Calculated properties

formula  space group  theory  cell volume per atom [Å³ per atom]  experiment
RbCoF4  P4/mmm  r2SCAN+U  15.7  -
C14 ZrV₂  -  r2SCAN meta-GGA  17.0  ZrV2 (Fd-3m): volume 17.01 Å³/atom (diffraction)
Ag₂Ba₉As₂S₇  R3̄m  GGA-PBE  31.8  -
lithium chromium titanate (LiCrTiO₄)  P4₁22  r2SCAN+U  10.3  -
Cs₂YInCl₆  Fm3̄m  r2SCAN+rVV10  35.1  -
BaNi2F6  Fm-3m  r2SCAN+U  14.3  -
ZnFe₂TcO₆  R3̄  r2SCAN meta-GGA  10.5  -
TiTc₂O₆  P4₂/mnm  r2SCAN meta-GGA  10.8  -
Hf₄V₂O₁₁  C2/m  GGA-PBE  13.4  -
vacancy-ordered double perovskite Rb2PtCl6  Fm-3m  HSEsol  27.1  volume 26.81 Å³/atom (diffraction)
B2 EuCd  -  r2SCAN meta-GGA  29.8  -
K₄PdP₂Br₂  Cmcm  r2SCAN+rVV10  28.6  -
SrEuTh₂P₄  I4̄m2  r2SCAN meta-GGA  26.7  -
Ca2Pt2Bi  C2/c  r2SCAN meta-GGA  23.2  -
UCo₂BeSi  P4/nmm  r2SCAN meta-GGA  13.6  -
sodium azide (NaN₃)  R3̄m  r2SCAN+rVV10  14.0  -
BaMnO₂  Cmcm  r2SCAN+rVV10  16.3  -
LiMnS₂  I4₁/amd  r2SCAN+rVV10  15.9  -
hexagonal sodium phosphide  -  GGA-PBE  23.6  volume 23.32 Å³/atom (165 K, diffraction)
SrCu₂Sn₂  C2/m  r2SCAN meta-GGA  22.3  -
Rb₂MnCr₂Te₅  P3m1  r2SCAN+rVV10  30.7  -
Sc4TiNi2Si  Ima2  GGA-PBE  18.2  -
AgCu6O8  Fm-3m  r2SCAN meta-GGA  12.7  -
Na₂Mn₂Cl₃F₃  R32  r2SCAN meta-GGA  17.8  -
Rb₂SiBrF₅  P4/nmm  r2SCAN+rVV10  20.5  -
ZrTa₃N₂  Pc  r2SCAN meta-GGA  13.8  -
CaBi₂Te₂Se₂  R3̄m  rev-vdW-DF2  31.5  -
KBiTi₂O₆  Pmm2  r2SCAN meta-GGA  13.1  -
MnCo₃N  Pm3̄m  r2SCAN meta-GGA  10.5  -
HfRh₆B₃  P6₃mc  r2SCAN meta-GGA  12.2  -
CsCuCrSe₃  Cmcm  r2SCAN meta-GGA  25.3  -
NaBeAs  P4/nmm  r2SCAN meta-GGA  17.2  NaBeAs (P63/mmc): volume 18.85 Å³/atom (diffraction)